| compound | symmetry | system | observed | method | result |
|---|---|---|---|---|---|
| α-zirconium nitride bromide | - | same cell size and shape as ZrNI | - | HSE06@PBE | theoretical VBM–CBM gap 3.07 eV |
| Ta2Nb2AsP3 | C2, monoclinic | - | - | PET-MAD-S 1.6 (machine-learned potential) | atomic volume 16.3 Å3/atom |
| FeCo | R-3m, rhombohedral | - | FeCo (Pm-3m): volume = 11.66 Å³/atom (diffraction) | SevenNet-l3i5 (machine-learned potential) | atomic volume 11.0 Å3/atom |
| HfNbCN | R3m, rhombohedral | - | - | GGA-PBEsol | ρ 10.97 g/cc; average distance from each atom to its closest neighbor 2.228 Å; unit-cell edge length a 3.164 Å; lattice constant c 15.58 Å; mean bond length between the Hf site and its 6 nearest neighbours 2.248 Å |